{"formula": "ScGe2TaO8", "sg": "I-4m2, #119", "xc": "GGA-PBEsol", "remark": "without LO-TO splitting", "highest Γ-point phonon frequency [1/cm]": 911}
{"formula": "PdO2", "sg": "P-3m1, #164", "xc": "LDA", "remark": "doubtful: it relaxed to a cell whose proportions differ from the given one's by over 8%; without LO-TO splitting", "highest Γ-point phonon frequency [1/cm]": 590}
{"formula": "TiGeO4", "sg": "F-43m, #216", "xc": "r²SCAN", "frequency of the highest optical mode at Γ in the computed cell [1/cm]": 1051}
{"formula": "Mo2Si", "sg": "P-31m, #162", "xc": "PET-OMAD-S (machine-learned potential)", "lowest zone-centre optic mode frequency (negative when imaginary) [1/cm]": 50.99}
{"formula": "Ti2MoS5Se", "sg": "Cm, #8", "xc": "rVV10", "lowest zone-centre optic mode frequency (negative when imaginary) [1/cm]": 80.80}
{"formula": "SrTiF5", "sg": "C2/c, #15", "case": "pressure: 3 GPa", "xc": "PET-OMat-S (machine-learned potential)", "volume [Å³/atom]": 16.2}
{"formula": "LaAgZnIn", "sg": "F-43m, #216", "xc": "GGA-PBEsol", "compression modulus [GPa]": 72}
{"formula": "CaMg5As4", "sg": "P-3m1, #164", "xc": "GGA-PBEsol", "remark": "doubtful", "static relative permittivity": 19.3}
{"formula": "W3Zn2CdGa6", "sg": "Fmmm, #69", "xc": "AM05", "electronic DOS in a window of about ±0.4 eV centered on the Fermi energy [states/eV per atom]": 0.190}
{"formula": "AuPd2Zn", "sg": "I4/mmm", "xc": "GGA-PBEsol", "remark": "without LO-TO splitting", "highest Γ-point phonon frequency [1/cm]": 200}
{"formula": "BaRh2GaAs", "sg": "I4mm, #107", "xc": "r²SCAN-L", "volume [Å³/atom]": 21.5}
{"formula": "ScInN2", "sg": "P3m1", "xc": "LDA", "remark": "doubtful", "hole conductivity effective mass (directional harmonic mean) [m0]": 0.633}
{"formula": "ordered HgS0.2Se0.8", "sg": "I4/mmm, #139", "xc": "r²SCAN", "lowest zone-centre optic mode frequency (negative when imaginary) [1/cm]": 24.72}
{"formula": "Hf2SnNbO8", "sg": "Cmm2, #35", "xc": "GGA-PBEsol", "Debye temperature from elastic constants [K]": 490.3}
{"formula": "GeCu2O4", "sg": "C2/c, #15", "case": "+2.4% axial strain in the [100] direction", "experiment": "unstrained GeCu2O4 (I41/amd): ordered moment 0.89 μB (for Cu, 2 K, neutron powder diffraction)", "xc": "LDA", "largest local magnetic moment (spin contribution) [μ_B]": 0.000}
{"formula": "ordered HgSe0.75Te0.25", "sg": "Cm, #8", "xc": "r²SCAN", "remark": "without LO-TO splitting", "highest Γ-point phonon frequency [1/cm]": 167}
{"formula": "Hf3TiC2Ge2", "sg": "P3m1, #156", "xc": "PET-OMat-S (machine-learned potential)", "elastic constant C44 [GPa]": 113.1, "Poisson's ratio (Voigt–Reuss–Hill average)": 0.239, "longitudinal wave speed c_L in a polycrystal [km/s]": 5.205, "polycrystalline shear wave velocity [km/s]": 3.048, "Debye temperature from elastic constants [K]": 404.4}
{"formula": "GaAlBSb3", "sg": "C2221, #20", "xc": "GGA-PBEsol", "lowest zone-centre optic mode frequency (negative when imaginary) [1/cm]": 55.97, "lattice thermal conductivity at 300 K, averaged over x, y and z [W m-1 K-1]": 20.43, "mean phonon thermal conductivity κ_ph at 300 K, excluding phonon-isotope scattering [W m-1 K-1]": 20.85}
{"formula": "KAlSiO4", "sg": "I-4, #82", "xc": "HSE06", "lowest zone-centre optic mode frequency (negative when imaginary) [1/cm]": 78.02}
{"formula": "Sn2BiSbSe5", "sg": "Cm", "xc": "MS-B86bl", "formation energy from the elements [eV/atom]": -0.26}
{"formula": "Zr2SnS2Se4", "sg": "P3m1, #156", "case": "+1.2% axial strain in the [11-20] direction", "xc": "LDA", "strain energy [meV per atom]": 1.120, "uniaxial stress (tension positive) [GPa]": 1.331}
{"formula": "cubic CaZrF6", "sg": "Fm-3m, #225", "xc": "QSGW", "theoretical direct band gap [eV]": 13.29}
{"formula": "Ni2AuGa", "sg": "P4/mmm", "xc": "SCAN", "remark": "doubtful: the average over energy may be far from the value at the Fermi level itself, and can even change the other way", "electronic DOS in a window of about ±0.2 eV centered on the Fermi energy [states/eV per atom]": 0.520, "average band velocity magnitude at E_F [10⁵ m/s]": 1.900}
{"formula": "NaSrLaBr6", "sg": "P3, #143", "xc": "HSE06", "compression modulus [GPa]": 31}